r2SCAN gives MgIn2TiO6 (space group R3) an E<sub>g</sub> (r2SCAN, no SOC) of 3.35 eV. r2SCAN predicts that Cs<sub>2</sub>SiH<sub>5</sub>F (space group I4mm, #107) has an E<sub>g</sub> (r2SCAN, no SOC) of 3.40 eV. r2SCAN predicts that Cl8H2PaRb (space group P-1) has an E<sub>g</sub> (r2SCAN, no SOC) of 2.93 eV. r2SCAN predicts that the barium gallium selenide BaGa<sub>2</sub>Se<sub>4</sub> (space group I422, #97) has an E<sub>g</sub> (r2SCAN, no SOC) of 2.28 eV. r2SCAN predicts that the lead gallium chloride Pb<sub>3</sub>GaCl<sub>7</sub> (space group C2/m, #12) has an E<sub>g</sub> (r2SCAN, no SOC) of 3.36 eV. r2SCAN predicts that NiC<sub>2</sub>N<sub>2</sub>H<sub>4</sub>S<sub>4</sub> (space group P2<sub>1</sub>/c, #14) has an E<sub>g</sub> (r2SCAN, no SOC) of 1.55 eV. r2SCAN gives AgSn2(PO4)3 (space group R-3c) an E<sub>g</sub> (r2SCAN, no SOC) of 3.06 eV. r2SCAN gives BiNbO4 (space group I41/a) an E<sub>g</sub> (r2SCAN, no SOC) of 3.24 eV. When BiNbO4 (Pnna) is measured, the band gap is 3.08 eV (powder, diffuse reflectance). r2SCAN gives Li<sub>5</sub>GaGe<sub>2</sub>O<sub>8</sub> (space group P2<sub>1</sub>, #4) an E<sub>g</sub> (r2SCAN, no SOC) of 3.85 eV. r2SCAN gives PbH<sub>2</sub>F<sub>6</sub> (space group C2/c, #15) an E<sub>g</sub> (r2SCAN, no SOC) of 2.97 eV. r2SCAN predicts that the cesium beryllium indium fluoride CsBe<sub>2</sub>InF<sub>8</sub> (space group C2/m, #12) has an E<sub>g</sub> (r2SCAN, no SOC) of 6.09 eV. r2SCAN predicts that the rubidium strontium tin telluride Rb<sub>2</sub>SrSn<sub>2</sub>Te<sub>4</sub> (space group C2/m, #12) has an E<sub>g</sub> (r2SCAN, no SOC) of 0.89 eV. r2SCAN gives K<sub>2</sub>Zn<sub>2</sub>Te<sub>2</sub>S (space group C2/m, #12) an E<sub>g</sub> (r2SCAN, no SOC) of 1.95 eV. r2SCAN predicts that the cesium palladium telluride Cs<sub>2</sub>Pd<sub>3</sub>Te<sub>4</sub> (space group Fmmm, #69) has an E<sub>g</sub> (r2SCAN, no SOC) of 0.75 eV. r2SCAN predicts that the rubidium indium rhodium oxide Rb<sub>2</sub>InRhO<sub>4</sub> (space group P-3m1, #164) has an E<sub>g</sub> (r2SCAN, no SOC) of 1.62 eV. r2SCAN predicts that the cesium thallium bromide CsTl<sub>3</sub>Br<sub>4</sub> (space group Cmmm, #65) has an E<sub>g</sub> (r2SCAN, no SOC) of 2.92 eV. r2SCAN predicts that BaSn2O3 (space group C2/c) has an E<sub>g</sub> (r2SCAN, no SOC) of 1.38 eV. r2SCAN predicts that the potassium sodium zirconium selenide KNaZrSe<sub>3</sub> (space group C2/c, #15) has an E<sub>g</sub> (r2SCAN, no SOC) of 1.73 eV. r2SCAN gives C<sub>4</sub>H<sub>8</sub>N<sub>2</sub>O<sub>4</sub> (space group Pbca, #61) an E<sub>g</sub> (r2SCAN, no SOC) of 5.19 eV. r2SCAN gives C12H11N3O (space group P21) an E<sub>g</sub> (r2SCAN, no SOC) of 2.20 eV. r2SCAN gives C<sub>15</sub>H<sub>17</sub>F<sub>2</sub>NO<sub>2</sub> (space group P2<sub>1</sub>, #4) an E<sub>g</sub> (r2SCAN, no SOC) of 2.80 eV. r2SCAN gives AcHF4 (space group Cmcm) an E<sub>g</sub> (r2SCAN, no SOC) of 8.03 eV. r2SCAN gives the rubidium tantalum vanadium oxide RbTaV<sub>2</sub>O<sub>8</sub> (space group Pnma, #62) an E<sub>g</sub> (r2SCAN, no SOC) of 3.25 eV. r2SCAN gives the potassium tin iodide K<sub>2</sub>SnI<sub>4</sub> (space group Cmmm, #65) an E<sub>g</sub> (r2SCAN, no SOC) of 2.72 eV. r2SCAN gives CsCaICl<sub>2</sub> (space group P4/mmm, #123) an E<sub>g</sub> (r2SCAN, no SOC) of 5.17 eV. r2SCAN predicts that KBaHgAs (space group F-43m) has an E<sub>g</sub> (r2SCAN, no SOC) of 0.95 eV. r2SCAN gives the sodium calcium lanthanum selenide NaCa<sub>2</sub>LaSe<sub>4</sub> (space group P2/m, #10) an E<sub>g</sub> (r2SCAN, no SOC) of 1.76 eV. r2SCAN gives the zinc nickel oxide Zn<sub>2</sub>Ni<sub>3</sub>O<sub>8</sub> (space group C2/m, #12) an E<sub>g</sub> (r2SCAN, no SOC) of 0.99 eV. r2SCAN gives K2YF5 (space group Pnma) an E<sub>g</sub> (r2SCAN, no SOC) of 7.90 eV. r2SCAN predicts that dithiobiurea (C<sub>2</sub>H<sub>6</sub>N<sub>4</sub>S<sub>2</sub>) (space group C2/c, #15) has an E<sub>g</sub> (r2SCAN, no SOC) of 3.87 eV. r2SCAN gives Ra2OCl2 (space group Ibam) an E<sub>g</sub> (r2SCAN, no SOC) of 3.47 eV. r2SCAN gives the calcium aluminum chloride CaAlCl<sub>5</sub> (space group C2/c, #15) an E<sub>g</sub> (r2SCAN, no SOC) of 5.75 eV.